Computed values

Experimentally, TlF (Pma2) has a volume of 20.52 Å³/atom (diffraction). Within rev-vdW-DF2, TlF (P63/mmc) is found to have an atomic volume of 26.1 Å^3/atom.

Al3B3P4As2 (P3m1) was studied in MS2, where its atomic volume equals 16.6 Å^3/atom.